Computed values

cubic Ta3Be2GaC (Fd-3m) by DFT-r2SCAN -> phonon-limited resistivity at 300 K along the best direction in r2SCAN 137.24 μΩ cm, ratio of the highest to the lowest resistivity by direction in r2SCAN 1.00, phonon-limited resistivity at 77 K by Ziman's formula in r2SCAN 20.80 μΩ cm, rise of the phonon-limited resistivity with temperature at 300 K in r2SCAN 0.381 % per K, Drude lifetime of the electrons at 300 K in r2SCAN 9.1 fs, plasma energy in r2SCAN 1.98 eV
irarsite (IrAsS) (P2_13) by DFT-HSE06 -> calculated least direct gap 2.93 eV, calculated band gap with spin-orbit coupling 2.36 eV, density 10.28 g/cm³, energy above competing phases 6 meV/atom [experimental value: IrAsS (pyrite type, Pa-3): density 10.23 g/cm³ (298 K, X-ray density)]
tetragonal Cu2TiTe4 (I-42m) by r2SCAN+rVV10 -> energy of formation -0.27 eV per atom
monoclinic CsGaTe2 (C2/c) by r2SCAN+rVV10 -> volume 39.1 Å³ per atom [experimental value: volume 38.40 Å³/atom (diffraction)]
RhVO4 (Pnc2) by r2SCAN+U with the gap of HSE06, with independent particles -> film's extinction coefficient k at 365 nm 1.94, film's refractive index n at 365 nm 2.75
CsCN3 (P-1) by DFT-HSE06 -> calculated least direct gap 5.06 eV, density 3.08 g/cm³
rhombohedral ordered Hg0.5Zn0.5Br2 (R-3m) by DFT-HSE06 -> calculated least direct gap 3.10 eV
orthorhombic FeCoGe4 (Cmmm) by DFT-r2SCAN -> bulk modulus 118 GPa
1T-ZrTe2 by r2SCAN+D4 -> density 6.08 g/cm³, energy above competing phases -78 meV/atom, states at Fermi level 0.17 per eV per atom [experimental value: density 6.38 g/cm³]
NiBeP (F-43m) by DFT-r2SCAN -> shear modulus 21.2 GPa, Young's modulus 61 GPa
monoclinic Mg2CdV2O8 (P2_1/c) by DFT-r2SCAN -> density 3.87 g/cm³, energy above competing phases 56 meV/atom, cohesive energy 5.33 eV/atom
zincblende MgS, start: r²SCAN by G0W0 from r2SCAN -> least direct gap by G0W0 from r2SCAN 5.55 eV, excess of the least direct gap over the band gap by G0W0 from r2SCAN 0.00 eV
TlPb (P63/mmc) by DFT (LDA) -> energy of formation 0.00 eV per atom
rhombohedral Sc2ZrNbN4 (R-3m) by DFT-r2SCAN -> energy of formation -1.91 eV per atom
orthorhombic Li3SnGe2 (Cmcm) by rev-vdW-DF2 -> calculated band gap 0.00 eV
rhombohedral Cu2GaO4 (R-3m) by DFT-r2SCAN -> calculated band gap 0.00 eV
rhombohedral As2Te2Se (R-3m) by DFT-r2SCAN -> electronic permittivity by r2SCAN 32.88
cubic Fe3Ge (Pm-3m), (221) slab by DFT-r2SCAN -> work function 4.30 eV
orthorhombic CuPdO2 (Pmmm) by DFT-HSE06 -> volume 11.7 Å³ per atom
trigonal ordered GeSiI0.5Br0.5 (P3m1), (0001) slab by r2SCAN+rVV10 -> surface energy 0.13 J/m²
tetragonal Zn2SiSe4 (I-42m), (101) slab by r2SCAN+rVV10 -> surface energy 0.44 J/m²
rhombohedral Mg2Al2B6O (R-3m) by DFT-r2SCAN -> net moment 0.00 μB per atom
monoclinic ordered RbGa0.5Al0.5Sn2 (P2_1), temperature: 900, bands: hse06, carriers: holes, doping: 19 by strained cells' levels (r2SCAN, without spin-orbit coupling) -> holes' deformation potential 2.0 eV
Sc4GaO (Cmcm), (010) surface by DFT-r2SCAN -> work function 2.65 eV
orthorhombic Li5Lu3HfPt12Be49Zn2 (Pmm2) by DFT-r2SCAN -> net moment 0.00 μB per atom
SrThAs2 (R-3m), (10-17) surface by r2SCAN+rVV10 -> surface energy 0.99 J/m²
rhombohedral BiSc2Te2 (R-3m) by DFT-r2SCAN -> bulk modulus 22 GPa
cubic Ru2AlSi (Fm-3m) by DFT-r2SCAN -> depth of absorption at 30.4 nm by TDDFT 29.8 nm, depth of absorption at 58.4 nm by TDDFT 6.9 nm, reflectance at 30.4 nm by TDDFT 0.79 %, reflectance at 58.4 nm by TDDFT 30.0 %
cubic Zr3N4 (Fd-3m) by DFT-HSE06 -> energy of formation -1.65 eV per atom
monoclinic ZrSn2Se4 (C2/m), (20-1) slab by r2SCAN+rVV10 -> surface energy 0.16 J/m²
Cu3GaS4 (Amm2) by DFT-r2SCAN -> net moment 0.00 μB per atom
CsCuO (Pnma) by DFT-HSE06 -> lattice thermal conductivity in its best direction at 300 K by the Boltzmann equation in HSE06 1.75 W/(m K)